Computed values

BiIn2S4 (P4/nnc, no. 126); HSE06 hybrid DFT; calculated minimum direct energy gap: 2.95 eV; calculated band-gap energy (incl. SOC): 2.12 eV; calculated lowest direct bandgap including spin-orbit interaction: 2.34 eV
BaHg2(BO3)2 (P-1, no. 2); r2SCAN meta-GGA; calculated minimum direct energy gap: 2.45 eV; calculated band-gap energy (incl. SOC): 1.75 eV
NaTl5I6 (C2/m, no. 12); HSE06 hybrid DFT; calculated minimum direct energy gap: 2.97 eV; calculated band-gap energy (incl. SOC): 2.52 eV; calculated lowest direct bandgap including spin-orbit interaction: 2.61 eV
AgAlSe2 (P-4m2); HSE06 hybrid DFT; calculated minimum direct energy gap: 1.85 eV; calculated band-gap energy (incl. SOC): 1.79 eV; vs expt.: AgAlSe2 (I-42d): band gap = 2.55 eV; AgAlSe2 (chalcopyrite, I-42d): band gap = 2.55 eV
Cs2PbNpS4 (P2/m, no. 10); HSE06 hybrid DFT; calculated minimum direct energy gap: 1.91 eV
RbFeMo2O8 (rubidium iron molybdate) (P-3m1, no. 164); HSE06 hybrid DFT; calculated minimum direct energy gap: 3.89 eV
Na2CaZnAs2 (Pmc21, no. 26); HSE06 hybrid DFT; calculated minimum direct energy gap: 0.96 eV; calculated band-gap energy (incl. SOC): 0.89 eV
Rb2TaOF5 (I4mm, no. 107); HSE06 hybrid DFT; calculated minimum direct energy gap: 7.13 eV; calculated band-gap energy (incl. SOC): 7.08 eV; calculated lowest direct bandgap including spin-orbit interaction: 7.08 eV
Cs3SrSn2Br9 (P-3m1, no. 164); HSE06 hybrid DFT; calculated minimum direct energy gap: 2.58 eV; calculated band-gap energy (incl. SOC): 2.42 eV; calculated lowest direct bandgap including spin-orbit interaction: 2.42 eV
Cs2CaH4 (I4/mmm, no. 139); HSE06 hybrid DFT; calculated minimum direct energy gap: 4.10 eV; calculated band-gap energy (incl. SOC): 4.07 eV
CdGa2Te2Se2 (C2, no. 5); r2SCAN+rVV10; calculated minimum direct energy gap: 1.56 eV; calculated band-gap energy (incl. SOC): 1.41 eV
C16H14CuO6 (P21/c, no. 14); HSE06 hybrid DFT; calculated minimum direct energy gap: 3.53 eV
CdTcO4I (C2/m, no. 12); HSE06 hybrid DFT; calculated minimum direct energy gap: 2.19 eV; calculated band-gap energy (incl. SOC): 2.12 eV; calculated lowest direct bandgap including spin-orbit interaction: 2.12 eV
LaMnInSe3 (P21/m); r2SCAN+rVV10; calculated minimum direct energy gap: 1.58 eV
CsRb2AgF4 (Cmcm, no. 63); HSE06 hybrid DFT; calculated minimum direct energy gap: 4.68 eV; calculated band-gap energy (incl. SOC): 4.58 eV; calculated lowest direct bandgap including spin-orbit interaction: 4.58 eV
Ca2AlO3Br (P4/nmm, no. 129); HSE06 hybrid DFT; calculated minimum direct energy gap: 6.30 eV; calculated band-gap energy (incl. SOC): 5.77 eV
triclinic rubidium dichromate; HSE06 hybrid DFT; calculated minimum direct energy gap: 4.28 eV; calculated band-gap energy (incl. SOC): 4.27 eV
RbNa3Zn2Sn2 (Pm, no. 6); HSE06 hybrid DFT; calculated minimum direct energy gap: 0.48 eV; calculated band-gap energy (incl. SOC): 0.21 eV; calculated lowest direct bandgap including spin-orbit interaction: 0.49 eV
Na2Cu3(SeO3)4·4H2O (P21/c, no. 14); r2SCAN+U; calculated minimum direct energy gap: 2.46 eV
CaNiTi2O6 (C2/c, no. 15); HSE06 hybrid DFT; calculated minimum direct energy gap: 4.34 eV
Na3LiTh2Te6 (C2/m, no. 12); HSE06 hybrid DFT; calculated minimum direct energy gap: 2.18 eV; calculated band-gap energy (incl. SOC): 1.95 eV; calculated lowest direct bandgap including spin-orbit interaction: 2.10 eV
Fe2Ti3Nb(PO4)6 (P1, no. 1); HSE06 hybrid DFT; calculated minimum direct energy gap: 1.48 eV
ThAgPO (P4/nmm); HSE06 hybrid DFT; calculated minimum direct energy gap: 0.73 eV; calculated band-gap energy (incl. SOC): 0.30 eV; calculated lowest direct bandgap including spin-orbit interaction: 0.63 eV
C17H16O4S2 (C2/c); HSE06 hybrid DFT; calculated minimum direct energy gap: 3.66 eV; calculated band-gap energy (incl. SOC): 3.62 eV
Sr2FeHfO6 (C2/m, no. 12); HSE06 hybrid DFT; calculated minimum direct energy gap: 0.98 eV
GdCoO3 (Pnma, no. 62); HSE06 hybrid DFT; calculated minimum direct energy gap: 3.09 eV
Ba2ScRhO6 (Fm-3m, no. 225); HSE06 hybrid DFT; calculated minimum direct energy gap: 1.13 eV
(NH4)2NbOF5 (C2/c, no. 15); HSE06 hybrid DFT; calculated minimum direct energy gap: 6.36 eV; calculated band-gap energy (incl. SOC): 6.36 eV
ReBrCl6 (C2/c, no. 15); r2SCAN+rVV10; calculated minimum direct energy gap: 0.34 eV; calculated band-gap energy (incl. SOC): 0.30 eV
Mn3Fe2V(PO4)6 (P1, no. 1); HSE06 hybrid DFT; calculated minimum direct energy gap: 2.27 eV
LiAlSnO4 (Imma, no. 74); HSE06 hybrid DFT; calculated minimum direct energy gap: 4.87 eV; calculated band-gap energy (incl. SOC): 4.87 eV; calculated lowest direct bandgap including spin-orbit interaction: 4.87 eV
Nb-1212 (Sr2GdCu2NbO8) (I4/mcm, no. 140); r2SCAN meta-GGA; calculated minimum direct energy gap: 0.99 eV